When Se substituting for O (4-fold site) in bridgmanite (MgSiO3) (space group Pnma) (1 in 24) is calculated with MN15-L, the calculated widest gap near the Fermi level is 5.226 eV and the calculated gap between filled and empty levels is 5.226 eV. When undoped MgSiO3 (enstatite, Pbca) is measured, the band gap is 8.8 eV (300 K, normal-incidence specular reflectance).

When Bi substituting for Te in Zn4S3Te (space group Amm2) (1 in 4) is calculated with SevenNet-l3i5 (machine-learned potential), the substitution energy is 1.92 eV.

We ran PBEsol+D3(BJ) on BiO2 (bismuth dioxide) (space group C2/c) and found that its calculated smallest direct gap is 1.376 eV. Experiment gives BiO2 (C2/c) an optical gap of 2.0 eV (at an unstated temperature).

We ran HSE06+D3(BJ) on MoReSe4 (space group Pmmn) and found that its calculated band gap is 0.00 eV.

We ran PET-OMat-S (machine-learned potential) on Ga2SnSrZn (space group Imm2) and found that its lowest optical phonon at the zone centre (negative if imaginary) is 36.50 cm⁻¹.

When Sb(Te) (site 6 of 7) in ordered W0.5Mo0.5S0.25Te1.75 (space group P1) (1 in 14) is calculated with r²SCAN+rVV10, the lattice constant a is 3.491 Å, the lattice constant b is 6.056 Å, the lattice constant c is 14.43 Å, the mean distance from the doped site to its 3 nearest neighbours is 2.770 Å and the change in volume per atom is -0.459 %.

We ran PBEsol on ordered SrPbSi0.25Ge0.75 (space group Pm) and found that its energy of formation is -0.36 eV/atom.

We ran r2SCAN on Sr(Ca) in Ca2IrSn8 (space group P4/mmm) (1 in 8) and found that its density of states within about 0.4 eV of the Fermi level is 0.364 states/eV per atom.

We ran r2SCAN on the (100) surface plane of Ba3Ge2In2 (space group Immm) (11.2 Å film) and found that its mean distance to the nearest neighbour is 3.080 Å, its distance between the film's outermost nuclei is 9.510 Å and its shortest distance between two atoms is 2.591 Å.

When neutral Va(O) in Ca6OSn2 (space group Fm-3m) (36-atom cell, from the pure elements) is calculated with LDA (remark: doubtful: it includes the strain energy of another functional's geometry), the defect formation energy is 7.04 eV.

We ran r2SCAN on MnPbSc (space group P4/nmm) and found that its elastic constant C13 is 34.41 GPa, its elastic constant C33 is 145.0 GPa, its elastic constant C44 is 35.05 GPa, its largest spin moment on one atom is 4.151 μB, its Poisson's ratio (Hill average) is 0.246 and its longitudinal speed of sound in a polycrystal is 4.097 km/s.

We ran BEEF-vdW on neutral Ag(Ga) (site 1 of 2) in Ag12Ga3Sn (space group P4/mmm) (32-atom cell, from the pure elements) (remark: doubtful: it includes the strain energy of another functional's geometry) and found that its defect formation energy is -0.14 eV.

We ran optB88-vdW on Au(Cu) in Cu4RbSe3 (space group P4/mmm) (1 in 16) (remark: doubtful: it includes the strain energy of another functional's geometry) and found that its substitution energy is 0.54 eV.

When neutral Va(Fe) (next to 9 Fe, 1 Mn and 2 Ni) in Fe4MnNi (space group P-1) (36-atom cell) is calculated with PBEsol (remark: doubtful), the mean outward shift of the defect site's first shell of neighbours is -0.027 Å and the largest shift of a host atom is 0.100 Å.

When the (10-10) surface plane of AuMg4PtRh2 (space group R-3m) (3.8 Å film) is calculated with PBEsol (remark: doubtful), the density of states within about 0.2 eV of the Fermi level is 0.500 states/eV per atom.

We ran r2SCAN on BrO3Tl (space group R3m) (remark: doubtful) and found that its lattice constant c is 8.174 Å. In experiments on it, a = 6.149, c = 8.049 Å (KBrO3 type).

We ran HSE06 on the (100) surface plane of CoGaZr2 (space group P21/m) (10.2 Å film) (remark: doubtful: it includes the strain energy of another functional's geometry) and found that its surface energy is 1.46 J/m2.

We ran optB88-vdW on CaP4Ru6 (space group P-6m2) and found that its density of states within about 0.4 eV of the Fermi level is 0.587 states/eV per atom.

When AgRh2Zr2 (space group P4/mbm) is calculated with SevenNet-l3i5 (machine-learned potential), the volume is 18.6 Å³/atom.

When Mg4O16Te3W (space group C2) is calculated with PBEsol, the energy of mixing from MgWO4 and MgTeO4 in the P2/c structure is -2.933 meV/atom.

We ran PBEsol+D3(BJ) on BiSbSe6Sn2 (space group R3) and found that its volume is 26.3 Å³/atom.

When the (101) surface plane of MgNaSb (space group P4/nmm) (11.8 Å film) is calculated with PBEsol, the ionization energy is 4.67 eV.

We ran PBEsol on the (100) surface plane of ordered Mg0.2Cd0.4Hg0.4S (space group I-4m2) (4.1 Å film) and found that its electron affinity is 4.07 eV.

When neutral Va(Ta) (next to 4 Pd, 6 Ta and 4 W) in PdTa5W4 (space group P4/mmm) (40-atom cell, from the pure elements) is calculated with PBEsol, the defect formation energy is 2.37 eV.